monoclinic Ti2MoFe [P2/m], under uniaxial strain of -2% in the [001] direction / PBE / a-axis lattice constant: 2.790 Å / lattice constant b: 4.156 Å / unit cell dimension c: 5.038 Å / calculated density: 7.110 g/cc / average nearest-neighbor distance: 2.565 Å / minimum first-shell distance around Mo: 2.603 Å
tetragonal In2GaPAs2 [I-4m2] / PBE+D3(BJ) (remark: doubtful: so small a gap may close between the k-points) / calculated band-gap energy: 0.06 eV
tetragonal LiBeAs [P4/nmm] / LDA / a-axis lattice constant: 3.682 Å / unit cell dimension c: 6.069 Å / calculated density: 3.668 g/cc / average nearest-neighbor distance: 2.396 Å / minimum first-shell distance around As: 2.298 Å / longest As–X distance (X = first-shell neighbor): 2.298 Å [expt.: a = 3.749, c = 6.219 Å (ZrSiS type, single crystal, X-ray diffraction), density = 3.41 g/cm³ (ZrSiS type, single crystal)]
trigonal Ta2CN [P3m1], -2% (0001) biaxial strain / MACE-MPA-0 (machine-learned potential) / E(ε) − E(0): 7.839 meV/atom / mean in-plane stress σ_∥ (positive = tensile): -5.053 GPa
YAl2Si2 [P-3m1], at 4 GPa / SevenNet-0 (machine-learned potential) / atomic volume: 19.3 Å³ per atom [expt.: YAl2Si2 (P-3m1) at ambient pressure: volume = 20.06 Å³/atom (diffraction)]
Sc2CaZrO6 [R3] / SevenNet-l3i5 (machine-learned potential) / atomic volume: 12.9 Å³ per atom
cubic FeO2 [Fd-3m] / r2SCAN / net magnetic moment μ: 0.67 Bohr magnetons per atom
rhombohedral CuInHfTiO6 [R3] / r2SCAN / atomic volume: 11.7 Å³ per atom
monoclinic TiWO5 [Pm] / PET-OMat-S (machine-learned potential) / atomic volume: 13.4 Å³ per atom
tetragonal CoPt2Si6 [I4/mmm] / AM05 / DOS within ~0.2 eV of E_F: 0.162 states/eV per atom
cubic Al4SbP3 [P-43m], using the Al4AsP3 cell parameters / GW (G0W0@PBE) / calculated band-gap energy: 1.04 eV
cubic HfNiGe [F-43m] / WC / electron band mass: 0.62 mₑ
tetragonal TiRh [P4/mmm], -3% (110) biaxial strain / PBE / atomic volume: 14.6 Å³ per atom [expt.: unstrained TiRh (P4/mmm): volume = 14.60 Å³/atom (diffraction)]
trigonal CdZnSSe [P3m1], -0.5% (0001) biaxial strain / HSE06@PBE / calculated lowest direct bandgap: 1.998 eV [expt.: Cd0.5Zn0.5S0.5Se0.5 (wurtzite, P63mc): band gap = 2.45 eV (film, 300 K, optical transmission)]
tetragonal Sn2GeSiO8 [I-4], -0.75% (100) biaxial strain / PBEsol+D3 / electron band mass: 0.20 mₑ
cubic K2SeBr6 [Fm-3m], uniaxially strained by +2% along [110], zero transverse strain / PBEsol+D3(BJ) / calculated lowest direct bandgap: 1.656 eV
rock-salt InN [Fm-3m] / r2SCAN / bulk modulus B: 186 GPa [expt.: bulk modulus = 163 GPa (rock-salt, high-pressure phase, zero-pressure value, energy-dispersive XRD)]
monoclinic In3AlN3Sb [Pm] / PET-OMat-S (machine-learned potential) (remark: without LO-TO splitting) / maximum zone-center phonon frequency (no LO-TO splitting): 647 cm-1
rhombohedral SnSi7C8 [R3m] / PBE / hole effective mass m_h* harmonically averaged over directions: 0.610 mₑ
PbGeCTe, isolated sheet, in-plane strain: -1%, biaxial / rSCAN / E(ε) − E(0): 4.067 meV/atom / mean in-plane stress (σ_xx + σ_yy)/2 (negative in compression): -2.662 N/m
trigonal In3Al3N5P [P3m1] / LDA / DOS within ~0.4 eV of E_F: 0.119 states/eV per atom
Sr2HfRuO6 [P4/mmm] / PBEsol / E_f: -2.66 eV per atom
Ni4GeSi3 [R3], -1.2% uniaxial strain along [1-100] / MACE-MPA-0 (machine-learned potential) / atomic volume: 11.6 Å³ per atom
O1-NiO2, +0.5% (0001) biaxial strain / PBE+D3(BJ) (remark: doubtful) / orientationally averaged electronic relative permittivity ε_r,∞: 13.28